Simulation summary

1. HfNiP (P-6m2, no. 187), ε_biax = +2.4% in the (0001) plane: r2SCAN-L average volume per atom 15 Å3/atom
2. Y2Si3N6 (C2/m): PET-OMat-S (machine-learned potential) incompressibility 139 GPa
3. Ba2LaTaO6 (C2/m, no. 12): HSE06+BSE (remark: doubtful) Eb^exc of the direct-exciton ground state 0.603 eV, index of refraction n at a wavelength of 589 nm accounting for electron-hole attraction 2.185
4. Ni3Zn (Pm-3m, no. 221), constrained to the Ni3Al lattice: r2SCAN (remark: without LO-TO splitting) highest optical phonon frequency at Γ 286 1/cm
5. In4NPAs2 (P-42m, no. 111): PET-MAD-S 1.6 (machine-learned potential) frequency of the lowest Γ-point optical mode (negative values denote imaginary frequencies) 62.27 1/cm
6. Mg2NbPd3 (P4/mmm, no. 123), under biaxial strain of +2% in the (100) plane, other dimensions fixed: PBEsol (remark: doubtful) energy relative to the unstrained structure 11.38 meV atom⁻¹
7. CuBS2 (I-42d), +4.5% uniaxial strain along [001], other dimensions held: HSE06 theoretical minimum vertical band gap 3.106 eV; vs experimental value: CuBS2 (I-42d): optical gap 3.61 eV (at an unstated temperature, by diffuse reflectance, on a powder)
8. Y3SnSb4 (Pm-3m, no. 221): vdW-DF2 enthalpy of formation -0.8 eV atom⁻¹
9. ScTiZr6Cu4 (I4mm, no. 107), ε_biax = +2.4% in the (001) plane: SevenNet-l3i5 (machine-learned potential) energy relative to the unstrained structure 4.506 meV atom⁻¹, average in-plane normal stress (+ tensile, − compressive) 1.536 GPa
10. TlRhF6 (R-3, no. 148): PBEsol frequency of the lowest Γ-point optical mode (negative values denote imaginary frequencies) 120.3 1/cm
11. Sm2ZnIn (P4/mmm, no. 123): LDA magnetic moment per atom 3.0 μ_B/atom
12. kesterite BeCu2SnSe4: PBEsol average volume per atom 21 Å3/atom
13. Nb3TiC2Ge2 (P3m1, no. 156): PBEsol+DMFT highest long-lived on-site d-electron moment in the paramagnetic (PM) phase 0.117 Bohr magnetons, largest instantaneous d-shell magnetic moment 1.696 Bohr magnetons, m*/m_band 1.085
14. TiNb2Pt (P4_2/mmc, no. 131): HSE06 DOS near EF (about ±0.2 eV) 0.456 states/eV per atom
15. BaAlCuAs2 (I-4m2, no. 119): PET-OMAD-S (machine-learned potential) incompressibility 58 GPa
16. CsCl-type RhIn (Pm-3m): LDA DOS near EF (about ±0.2 eV) 0.610 states/eV per atom, mean Fermi speed 4.033 10⁵ m/s